DFT (PBEsol) run on Ti₂SiGe (space group P6̄m2), (010) face, 7.0 Å slab finished: density of states within about 0.2 eV of the Fermi level = 1.077 states/eV per atom
DFT (PBEsol) run on NiCu (space group C2/m), (100) face, 4.0 Å slab finished: mean distance to the nearest neighbour = 2.422 Å, distance between the film's outermost nuclei = 2.085 Å, shortest distance between two atoms = 2.368 Å
r2SCAN meta-GGA run on Sn₂SiGeO₈ (space group Immm), neutral Ge-on-Sn antisite, 24-site supercell finished: mean outward shift of the defect site's first shell of neighbours = -0.091 Å, largest shift of a host atom = 0.117 Å
r2SCAN meta-GGA run on Mg₃P₂ (space group P3̄m1), (112̄0) face, 12.4 Å slab finished: ionization potential = 4.46 eV
vdW-DF-cx run on rock-salt LuBi (space group Fm-3m), (001) surface, 18.4 Å film finished: work function = 3.92 eV
PET-MAD-S 1.6 (machine-learned potential) run on W₃MoS₈ (space group P6̄m2), neutral S monovacancy (site 2 of 4), 48-atom host supercell, chemical potentials taken from the elemental phases (remark: doubtful: it includes the strain energy of another functional's geometry) finished: formation energy = 3.43 eV
HSE06@PBE run on CaPbTe2, (11-20) film, about 9 Å thick ({110} on the underlying cubic axes), with S for the outermost Te finished: ionization potential = 4.89 eV
DFT-LDA run on RuO2 (space group P42/mnm), neutral C interstitial, 24-atom cell, Ru-rich (remark: doubtful: it includes the strain energy of another functional's geometry) finished: formation energy = 2.37 eV
rSCAN run on ZrSSe (space group P3m1) finished: computed band gap = 0.70 eV [experiment: ZrSSe (alloy, P-3m1): band gap 1.32 eV (optical absorption)]
PBE+D3(BJ) run on TaNb₃S₈ (space group P2/m), neutral S monovacancy (site 1 of 4), 24-atom host supercell, chemical potentials taken from the elemental phases finished: formation energy = 3.11 eV
DFT (PBEsol) run on In₃GaN₄ (space group P4̄3m) finished: lattice constant a = 4.857 Å
optB88-vdW run on Pd, (111) face, 9.1 Å slab (remark: doubtful: it includes the strain energy of another functional's geometry) finished: surface energy = 1.58 J/m² [experiment: Pd (fcc, Fm-3m): mean surface energy 2.1 J/m²]
DFT (PBE) run on TiPN3 (space group Amm2) finished: lattice constant a = 2.837 Å, lattice constant b = 5.342 Å, lattice constant c = 8.582 Å, density = 3.086 g/cm³, mean distance to the nearest neighbour = 1.709 Å, mean distance from Ti to its 5 nearest neighbours = 1.987 Å
r2SCAN meta-GGA run on NaGaF4 (space group Cmcm) finished: mean electron effective mass = 0.55 electron masses
DFT (PBE) run on SrCaSTe (space group R3m), neutral S monovacancy, 28-site supercell finished: mean outward shift of the defect site's first shell of neighbours = 0.043 Å, largest shift of a host atom = 0.073 Å
PET-OMAD-S (machine-learned potential) run on Ti₃Ta₂NbC₆ (space group P2/m) finished: shear modulus (Hill average) = 161.5 GPa, Young's modulus (Hill average) = 401.4 GPa, highest zone-centre vibration of the computed cell = 719.5 cm⁻¹, energy of mixing from TiTaC2 and TiNbC2 in the P2/m structure = -1.833 meV/atom, Poisson's ratio (Hill average) = 0.243, longitudinal speed of sound in a polycrystal = 7.315 km/s
PBE+U run on ZrTiO4 (space group C2/m), (100) surface, 5.1 Å film (remark: doubtful: it includes the strain energy of another functional's geometry) finished: surface energy = 1.12 J/m²
r2SCAN meta-GGA run on Ca₂I₃Br (space group C2/m) finished: energy of mixing from CaBr2 and CaI2 in the Pnnm structure = 8.663 meV/atom
r2SCAN meta-GGA run on Al4P3As (space group R3m) finished: mean electron effective mass = 0.33 electron masses
DFT (PBE) run on Hf₂PtNiGe₂ (space group P4̄m2), Au substituting for Ni, site fraction 1/4 finished: lattice constant a = 4.297 Å, lattice constant c = 6.116 Å, mean distance from the doped site to its 8 nearest neighbours = 2.704 Å, change in volume per atom = 2.483 %
WC run on InGa₅As₃Sb₃ (space group Cm) finished: volume = 27.0 Å³ per atom
DFT (PBEsol) run on In₅P₃Sb₂ (space group R3m), Si substituting for Sb (site 2 of 2), 16.7% Si-doped finished: lattice constant a = 4.285 Å, lattice constant c = 53.36 Å, mean distance from the doped site to its 4 nearest neighbours = 2.540 Å, change in volume per atom = -2.031 %
DFT (PBE) run on Cu₆PtGa (space group P4/mmm), neutral Cu monovacancy (next to 8 Cu and 4 Ga), 32-site supercell finished: mean outward shift of the defect site's first shell of neighbours = -0.025 Å, largest shift of a host atom = 0.042 Å
PET-MAD-S 1.6 (machine-learned potential) run on WGeSi (space group I4mm) finished: shear modulus (Hill average) = 151.4 GPa, Young's modulus (Hill average) = 358.5 GPa, elastic constant C11 = 347.2 GPa, elastic constant C12 = 108.0 GPa, elastic constant C13 = 95.10 GPa, elastic constant C33 = 412.8 GPa